PET-OMAD-S+D3(BJ) (machine-learned potential) gives tetragonal PbF₂ [P4₂/mnm, #136] (at 2.5 GPa) a lowest optical phonon frequency at Γ (imaginary shown as negative) of -83.57 cm^-1. PBEsol predicts that tetragonal NbAs [I4₁md, #109] (+2.4% biaxial strain in the (001) plane) has a lowest optical phonon frequency at Γ (imaginary shown as negative) of 145.0 cm^-1. PBEsol gives trigonal GaAlN₂ [P3m1, #156] (+2% uniaxial strain along [0001], other dimensions held) a lowest optical phonon frequency at Γ (imaginary shown as negative) of 115.7 cm^-1, an average high-frequency dielectric constant of 5.216, a zero-frequency electronic refractive index (directional average) of 2.284 and a ne − no of 0.054. In the lab, Al0.5Ga0.5N (alloy, P63mc) shows an electronic permittivity of 4.4 (film, in the basal plane, infrared ellipsometry). r2SCAN predicts that ThCo2 [Fd-3m] has a lowest optical phonon frequency at Γ (imaginary shown as negative) of 104.3 cm^-1.